Calculated properties

Ru2Ir5Co5 in P3m1, biaxially strained by -1.5% in the (0001) plane by DFT-PBEsol -> volume 12.3 Å³/atom
A7 antimony, at p = 1.5 GPa by PET-OMat-S (machine-learned potential) -> volume 30.8 Å³/atom; vs measured: Sb (R-3m) at ambient pressure: volume = 30.20 Å³/atom (diffraction)